Calculated properties

We ran PBEsol on TeSe5 (space group P1, no. 1) and found that its cell length a is 4.073 Å, its unit-cell edge length b is 6.627 Å and its c is 6.655 Å.

When a substitutional sulfur atom in Se (space group P3_121, no. 152) (1 in 27) is calculated with PBEsol, the cell length a is 4.029 Å, the c is 5.106 Å, the avg. dopant–NN distance (2 neighbors) is 2.281 Å and the atomic volume change ΔΩ/Ω_0 is -0.155 %.

We ran r2SCAN on cubic Na2S and found that its cell length a is 6.518 Å, its density is 1.872 g/cm^3, its mean nearest-neighbour distance is 2.822 Å and its shortest interatomic distance is 2.822 Å. In the lab, it shows a = 6.53 Å (fluorite, X-ray diffraction) and a density of 1.85 g/cm³ (288 to 298 K).

When Mo5B2Si (space group Fmmm) is calculated with PBEsol, the cell length a is 8.483 Å, the unit-cell edge length b is 8.491 Å and the c is 11.03 Å.

When a substitutional germanium impurity at the aluminum site (next to 4 As) in Al3As2Sb (space group I-4m2, no. 119) (1 in 15) is calculated with PBEsol, the cell length a is 4.147 Å, the c is 17.54 Å, the avg. dopant–NN distance (4 neighbors) is 2.560 Å and the atomic volume change ΔΩ/Ω_0 is 0.776 %.

When NbSn2 (space group Fddd, no. 70) is calculated with PBEsol, the cell length a is 5.626 Å, the unit-cell edge length b is 9.812 Å, the c is 19.06 Å, the density is 8.342 g/cm^3, the mean nearest-neighbour distance is 2.870 Å and the shortest interatomic distance is 2.828 Å. Measurements on it find a = 5.648, b = 9.86, c = 19.127 Å (diffraction, on the paper's own axes) and a density of 8.08 g/cm³.

We ran r2SCAN on Sr6Si4Sb7Se (space group P1, no. 1) (close pair) and found that its cell length a is 9.664 Å, its unit-cell edge length b is 10.28 Å, its c is 13.27 Å and its minimum Se–Se separation is 3.885 Å.

When a substitutional phosphorus impurity at the selenium site (site 1 of 3) in Se5S (space group C2, no. 5) (1 in 30) is calculated with PBE+D3(BJ), the cell length a is 12.05 Å, the unit-cell edge length b is 4.120 Å, the c is 6.919 Å, the avg. dopant–NN distance (2 neighbors) is 2.246 Å and the atomic volume change ΔΩ/Ω_0 is -2.039 %.

When ordered Sc0.75In0.25N (space group Cmmm, no. 65) is calculated with PBEsol, the cell length a is 6.355 Å, the unit-cell edge length b is 9.079 Å and the c is 3.203 Å.

We ran PBEsol on Ba2FeNbO6 (space group P4/mmm) and found that its cell length a is 3.993 Å and its c is 8.261 Å.

When a substitutional nickel impurity at the silver site in LiAgCl2 (space group I4_1/amd, no. 141) (1 in 8) is calculated with LDA, the cell length a is 5.152 Å, the c is 10.51 Å, the avg. dopant–NN distance (6 neighbors) is 2.516 Å and the atomic volume change ΔΩ/Ω_0 is -1.716 %.

We ran PBEsol on Cs2Te (space group Pnma) and found that its cell length a is 9.234 Å, its unit-cell edge length b is 5.705 Å, its c is 11.38 Å, its density is 4.360 g/cm^3, its mean nearest-neighbour distance is 3.730 Å and its shortest interatomic distance is 3.668 Å. Experiment gives it a = 9.512, b = 5.838, c = 11.748 Å (on the paper's own axes) and a density of 4.3 g/cm³ (pycnometric).

We ran PBEsol on MoPAs (space group Cm, no. 8) and found that its cell length a is 8.769 Å, its unit-cell edge length b is 3.205 Å and its c is 7.579 Å.

When SrH2 (space group Fm-3m, no. 225) is calculated with r2SCAN, the cell length a is 5.860 Å.

We ran r2SCAN on a substitutional gallium impurity at the silicon site in Na2CdSiO4 (space group C222_1, no. 20) (1 in 4) and found that its cell length a is 7.845 Å, its unit-cell edge length b is 8.145 Å, its c is 7.174 Å, its avg. dopant–NN distance (4 neighbors) is 1.845 Å and its atomic volume change ΔΩ/Ω_0 is 1.358 %.

We ran r2SCAN on a substitutional aluminum impurity at the silicon site in ScNbSi (space group Fmmm, no. 69) (25% Al) and found that its cell length a is 5.207 Å, its unit-cell edge length b is 8.903 Å, its c is 9.323 Å, its avg. dopant–NN distance (10 neighbors) is 2.758 Å and its atomic volume change ΔΩ/Ω_0 is 2.109 %.

When Se substituting for N (site 1 of 6) in Hf2TiNb3N6 (space group P3m1) (1 in 24) is calculated with r2SCAN, the cell length a is 3.041 Å, the c is 16.63 Å, the avg. dopant–NN distance (6 neighbors) is 2.434 Å and the atomic volume change ΔΩ/Ω_0 is 2.979 %.

We ran PBE on Co substituting for Pt in half-Heusler TiPtGe (space group F-43m) (1 in 8) and found that its cell length a is 5.950 Å, its avg. dopant–NN distance (8 neighbors) is 2.468 Å and its atomic volume change ΔΩ/Ω_0 is -1.897 %.

When ordered Na0.5Li0.5C (space group C2, no. 5) is calculated with PBE, the cell length a is 6.533 Å, the unit-cell edge length b is 6.174 Å and the c is 9.541 Å.

When CaCu5-type LaNi5 is calculated with PBE, the cell length a is 5.002 Å, the c is 3.983 Å, the density is 8.318 g/cm^3, the mean nearest-neighbour distance is 2.531 Å and the average distance between Ni and its 6 nearest neighbours is 2.468 Å. When LaNi5 (P6/mmm) is measured, a = 5.019, c = 3.981 Å (CaCu5 type) and the density is 8.27 g/cm³ (CaCu5 type, calculated from unit cell).

We ran PBE on a substitutional silicon impurity at the aluminum site (site 2 of 4) in Al4HfZrC5 (space group Cm, no. 8) (1 in 12) and found that its cell length a is 5.760 Å, its unit-cell edge length b is 3.326 Å, its c is 13.80 Å, its avg. dopant–NN distance (4 neighbors) is 1.906 Å and its atomic volume change ΔΩ/Ω_0 is -1.083 %.

When P substituting for Se (next to 3 W) in TaWS3Se (space group P3m1) (1 in 6) is calculated with r2SCAN+D3(BJ), the cell length a is 3.279 Å, the c is 24.78 Å, the avg. dopant–NN distance (3 neighbors) is 2.411 Å and the atomic volume change ΔΩ/Ω_0 is -0.293 %.

We ran r2SCAN on a substitutional niobium impurity at the zirconium site (site 2 of 3) in Zr2TiN3 (space group P2/m, no. 10) (25% Nb) and found that its cell length a is 5.454 Å, its unit-cell edge length b is 3.150 Å, its c is 7.735 Å, its avg. dopant–NN distance (6 neighbors) is 2.225 Å and its atomic volume change ΔΩ/Ω_0 is -2.124 %.

We ran rev-vdW-DF2 on alpha-PbO (space group P4/nmm, no. 129) and found that its cell length a is 4.032 Å, its c is 5.040 Å, its density is 9.045 g/cm^3, its mean nearest-neighbour distance is 2.341 Å and its avg. interlayer spacing is 5.040 Å. Experiment gives PbO (P4/nmm) a = 3.976, c = 5.023 Å (tetragonal) and a density of 9.3 g/cm³ (litharge (tetragonal)).